Simulation summary

Within revPBE, orthorhombic Nd2 Te3 (#62) is found to have a lattice constant a of 12.445 Å, a lattice constant b of 4.468 Å and a lattice constant c of 12.160 Å. In experiments on it, a = 12.186, b = 4.387, c = 11.869 Å (153 K, diffraction, on the paper's own axes).
Within PBE0, hexagonal Lu5 Sn3 (#193) is found to have a lattice constant a of 8.753 Å and a lattice constant c of 6.392 Å.
Within HSE06+D3, hexagonal ErSi2 is found to have a lattice constant a of 3.984 Å and a lattice constant c of 3.816 Å. In experiments on ErSi2 (P6/mmm), a = 3.78 Å (hexagonal).
tetragonal Ge3 Nb5 (#140) was studied in DFT-HSE06, where its lattice constant a equals 10.167 Å and its lattice constant c equals 5.094 Å. As measured, Ge3 Nb5 (I4/mcm) has a = 10.148, c = 5.152 Å (α, Mo5Si3 type).
cubic F1 Li1 (#225) was studied in rVV10, where its lattice constant a equals 4.031 Å. Measurements on it find a = 4.01 Å.
Within DFT-r2SCAN, SrMgSnSe4 (Fdd2) is found to have a lattice constant a of 21.964 Å, a lattice constant b of 22.115 Å and a lattice constant c of 13.481 Å. Measurements on it find a = 21.76, b = 21.858, c = 13.406 Å (293 K, diffraction, on the paper's own axes).
m-ZrO2 was studied in B3LYP, where its lattice constant a equals 5.202 Å, its lattice constant b equals 5.225 Å, its lattice constant c equals 5.391 Å and its cell angle β equals 99.53 degrees. Measurements on it find a = 5.151, b = 5.212, c = 5.317 Å (high-resolution neutron powder diffraction, on the paper's own axes).
Within r2SCAN+D3, η-TiNi3 is found to have a lattice constant a of 5.024 Å and a lattice constant c of 8.191 Å. Experiment gives it a = 5.109, c = 8.319 Å (D0_24, 74.77 at.% Ni).
Within r2SCAN0, β-K3AlF6 (#87) is found to have a lattice constant a of 13.210 Å and a lattice constant c of 8.532 Å.
Nb2SnC MAX phase (P63/mmc) was studied in LAK, where its lattice constant a equals 3.299 Å and its lattice constant c equals 13.964 Å. Experiment gives it a = 3.239, c = 13.87 Å (211 MAX phase, hexagonal, powder, 300 K, synchrotron XRD).
LiCrGe2O6 pyroxene was studied in B3LYP, where its lattice constant a equals 9.586 Å, its lattice constant b equals 8.839 Å, its lattice constant c equals 5.417 Å and its cell angle β equals 102.77 degrees. In the lab, LiCrGe2O6 (P21/c) shows a = 9.792, b = 8.715, c = 5.335 Å (monoclinic pyroxene, low-temperature, 2 K, neutron powder diffraction, on the paper's own axes).
Within RPBE, monoclinic O4 Os1 (#15) is found to have a lattice constant a of 10.709 Å, a lattice constant b of 5.429 Å, a lattice constant c of 10.139 Å and a cell angle β of 115.75 degrees.
Within HSE06+D3, η-Ti4Ni2O is found to have a lattice constant a of 11.088 Å. Measurements on it find a = 11.328 Å (diffraction).
rhombohedral O1 Tl2 (#166) was studied in DFT (LDA), where its lattice constant a equals 3.442 Å and its lattice constant c equals 37.118 Å. In experiments on O1 Tl2 (R-3m), a = 3.516, c = 37.84 Å (anti-CdI2 polytype, rhombohedral).
Within DFT (LDA), LiSn2As2 (R-3m) is found to have a lattice constant a of 3.953 Å and a lattice constant c of 24.440 Å.
Within rev-vdW-DF2, monoclinic Hg2 O4 S1 (#13) is found to have a lattice constant a of 6.312 Å, a lattice constant b of 4.476 Å, a lattice constant c of 8.512 Å and a cell angle β of 92.44 degrees. In experiments on it, a = 6.28, b = 4.427, c = 8.367 Å (X-ray diffraction, on the paper's own axes).
Te-I was studied in RPBE (remark: it relaxed far from the starting structure), where its lattice constant a equals 6.556 Å and its lattice constant c equals 5.763 Å. Experiment gives Te (P3121) a = 4.457, c = 5.929 Å (selenium type, hexagonal).
Within DFT-r2SCAN, double perovskite Cs2NaFeCl6 (Fm-3m) is found to have a lattice constant a of 10.350 Å. In experiments on it, a = 10.278 Å (30 K, neutron powder diffraction).
Within BLYP, CoSb3 (Im-3) is found to have a lattice constant a of 9.329 Å. Experimentally, it has a = 9.118 Å (diffraction).
cubic BaF2 was studied in optB86b-vdW, where its lattice constant a equals 6.183 Å. In experiments on it, a = 6.19 Å.
Within DFT-PBE, cotunnite-type ThS2 is found to have a lattice constant a of 7.279 Å, a lattice constant b of 4.300 Å and a lattice constant c of 8.649 Å. When it is measured, a = 7.267, b = 4.273, c = 8.615 Å (diffraction, on the paper's own axes).
Cs2ZnGe3S8 (P21/c) was studied in DFT-r2SCAN (remark: it relaxed far from the starting structure), where its lattice constant a equals 7.317 Å, its lattice constant b equals 17.078 Å, its lattice constant c equals 15.474 Å and its cell angle β equals 123.33 degrees.
cubic Laves phase MgCu2 was studied in DFT-HSE06, where its lattice constant a equals 7.070 Å. Experiment gives MgCu2 (Fd-3m) a = 7.08 Å (C15).
C14 YOs2 (#194) was studied in vdW-DF-cx, where its lattice constant a equals 5.270 Å and its lattice constant c equals 8.799 Å. As measured, it has a = 5.307, c = 8.786 Å (MgZn2 type (C14)).
szomolnokite (FeSO4·H2O) was studied in DFT-HSE06, where its lattice constant a equals 6.928 Å, its lattice constant b equals 7.790 Å, its lattice constant c equals 7.705 Å and its cell angle β equals 115.36 degrees. In experiments on it, a = 7.04, b = 7.576, c = 7.745 Å (single crystal, 113 K, single-crystal XRD, on the paper's own axes).
orthorhombic Cu2 S4 Sn1 Tl2 (#72) was studied in DFT-r2SCAN, where its lattice constant a equals 5.291 Å, its lattice constant b equals 11.519 Å and its lattice constant c equals 13.620 Å. When it is measured, a = 5.379, b = 11.268, c = 13.413 Å (175 K, diffraction, on the paper's own axes).
Ti3SiC2 MAX phase was studied in r2SCAN+D4, where its lattice constant a equals 3.060 Å and its lattice constant c equals 17.638 Å. When it is measured, a = 3.068 Å.
roquesite (CuInS2) was studied in DFT-HSE06, where its lattice constant a equals 5.550 Å and its lattice constant c equals 11.199 Å. Measurements on it find a = 5.517, c = 11.122 Å (tetragonal).
Within LAK, Bi2Ga4O9 (Pbam) is found to have a lattice constant a of 8.051 Å, a lattice constant b of 8.415 Å and a lattice constant c of 5.964 Å. Experiment gives Bi2Ga4O9 (Pbam) a = 7.64, b = 8.114, c = 5.794 Å (293 K, diffraction, on the paper's own axes).
Within SCAN, orthorhombic Ga2 Ru1 (#70) is found to have a lattice constant a of 4.698 Å, a lattice constant b of 8.151 Å and a lattice constant c of 8.656 Å. When Ga2 Ru1 (Fddd) is measured, a = 8.19, c = 8.712 Å (orthorhombic TiSi2 type, ceramic, powder XRD, on the paper's own axes).
tremolite Ca2Mg5Si8O22(OH)2 was studied in PBE+D3, where its lattice constant a equals 9.860 Å, its lattice constant b equals 18.086 Å, its lattice constant c equals 5.294 Å and its cell angle β equals 104.83 degrees.
C49 ZrSi2 was studied in MS2, where its lattice constant a equals 3.690 Å, its lattice constant b equals 14.802 Å and its lattice constant c equals 3.651 Å. Experimentally, it has a = 3.698, b = 14.761, c = 3.665 Å (X-ray powder diffraction, on the paper's own axes).